Simulation summary

willemite-II Si₃N₄ | DFT-PBEsol | volume: 9.7 Å3/atom [experiment: Si3N4 (P63/m): volume 10.42 Å³/atom (diffraction)]
LuTe (space group P6₃/mmc) | PBE+D3(BJ) | volume: 26.6 Å3/atom [experiment: LuTe (Fm-3m): volume 26.48 Å³/atom (diffraction)]
K2WF4Cl2 (space group P4/mmm) | DFT-PBE | theoretical density: 3.417 g cm⁻³ | average nearest-neighbor distance ⟨d_NN⟩: 2.455 Å | lattice parameter a: 4.234 Å | c: 11.09 Å | ⟨d_NN⟩ (W site, 6-fold coordination): 2.069 Å
Cu₂GaAlO₄ (space group P3̄m1), +1% uniaxial strain along [11-20], other dimensions held | PBE0 | calculated VBM–CBM gap: 3.58 eV [experiment: unstrained CuAl0.5Ga0.5O2 (alloy, R-3m): band gap 2.84 eV (optical absorption)]
cubic SrMoO3 (space group Pm-3m), at 2 GPa | DFT-r2SCAN | D(E) averaged from about 0.2 eV below to about 0.2 eV above E_F: 0.352 states/eV per atom
CuPt-ordered GaAlAs₂ (space group R3m), +1.5% uniaxial strain along [0001], other dimensions held | DFT-PBEsol | average nearest-neighbor distance ⟨d_NN⟩: 2.471 Å | shortest As–neighbor distance in the first coordination shell: 2.468 Å | maximum first-shell As–neighbour separation r_max: 2.489 Å
Au4NI (space group I-4m2) | DFT-PBEsol | formation energy per atom: 0.53 eV atom⁻¹
AuInClBr (space group Amm2) | optB88-vdW | formation energy per atom: -0.60 eV atom⁻¹
BaSi₂ (space group Pnma) | PET-MAD-S 1.6 (machine-learned potential) | formation energy per atom: -0.47 eV atom⁻¹ [experiment: formation enthalpy -140 kJ/mol (powder, Knudsen effusion vapour pressures)]
BiBa2NbO6 (space group P4/mmm) | DFT-PBEsol | volume: 15.8 Å3/atom
Sr₂PbTiO₆ (space group P4/mmm) | LAK (remark: doubtful: it includes the strain energy of another functional's geometry) | formation energy per atom: -2.63 eV atom⁻¹
NaKNb2O6 (space group R3) | mBJ | CBM effective mass: 0.86 m0
TaWMo₂S₈ (space group Pmm2), +1.2% uniaxial strain along [100] | PBE+D3(BJ) | volume: 17.8 Å3/atom
PbS₂O₅ (space group P2₁/c) | DFT-PBE | harmonic mean of the directional hole effective masses: 1.545 m0
WCo₇ (space group P4/mmm) | DFT-PBEsol | volume: 10.9 Å3/atom
tetradymite-type Sb2SeTe2 (space group R-3m) | r²SCAN+D3(BJ) | calculated VBM–CBM gap: 0.16 eV [experiment: band gap 0.34 eV (296 K, optical transmission)]
C15 HfZn2 (space group Fd-3m) | vdW-DF-cx | D(E) averaged from about 0.2 eV below to about 0.2 eV above E_F: 1.145 states/eV per atom
RhCo (space group P6₃/mmc) | DFT-PBEsol | lattice parameter a: 2.610 Å | c: 8.313 Å | theoretical density: 10.96 g cm⁻³ | average nearest-neighbor distance ⟨d_NN⟩: 2.567 Å
GeSi2O6 (space group C222), +2% uniaxial strain along [010] | HSE06@PBE | calculated VBM–CBM gap: 6.35 eV
TaNbRh₆ (space group P4/mmm) | PET-OMat-S (machine-learned potential) | elastic modulus C44: 179.9 GPa | polycrystalline Poisson's ratio ν (Hill average): 0.258 | v_L (polycrystal): 5.901 km/s | aggregate shear-wave velocity V_S: 3.370 km/s | elastic-constant Debye temperature T_D: 454.3 K
TiMo₂N₃ (space group P6₃/mmc) | BLYP (remark: doubtful: it includes the strain energy of another functional's geometry) | formation energy per atom: -0.91 eV atom⁻¹
LiPdSn₂ (space group Fm3̄m) | DFT (LDA) | D(E) averaged from about 0.2 eV below to about 0.2 eV above E_F: 0.442 states/eV per atom | Fermi-surface average of v_F: 7.854 10⁵ m/s
Ti3Al3C5 (space group P63/mmc) | rev-vdW-DF2 (remark: doubtful: it includes the strain energy of another functional's geometry) | formation energy per atom: -0.56 eV atom⁻¹
Fe₃Ni₂ (space group C2/m), -2.4% biaxial strain in the (100) plane | EAM (force field) (remark: doubtful: this method may have relaxed the cell to another structure than the given one) | strain energy: 11.46 meV per atom | average in-plane normal stress (+ tensile, − compressive): -7.038 GPa
GeBiSbSe₄ (space group R3m) | DFT (LDA) | harmonic mean of the directional hole effective masses: 0.246 m0
Hf₃ZrO₈ (space group Cmmm) | DFT-PBEsol (remark: doubtful) | harmonic mean of the directional hole effective masses: 0.705 m0
SrCaTa₂O₆ (space group P4/mmm) | SevenNet-l3i5 (machine-learned potential) | formation energy per atom: -2.81 eV atom⁻¹
corundum-type Cr₂O₃, +1% biaxial strain in the (11-20) plane | DFT-PBEsol (remark: doubtful) | harmonic mean of the directional hole effective masses: 4.767 m0
LiBiO₃ (space group R3̄c) | DFT (LDA) (remark: doubtful: it includes the strain energy of another functional's geometry) | formation energy per atom: -1.48 eV atom⁻¹
rhombohedral KNbO3 (space group R3m), +1% uniaxial strain along [11-20], other dimensions held | GW (G₀W₀@PBE) | calculated E_g^dir: 4.909 eV
Fe₂Pt₃Ni₃ (space group P4mm), +0.75% biaxial strain in the (001) plane | DFT-PBEsol | strain along the (001) plane normal: -0.961 %
CsAgF₂ (space group P4/mmm) | DFT-PBEsol (remark: without LO-TO splitting) | maximum zone-center phonon frequency (no LO-TO splitting): 288 cm^-1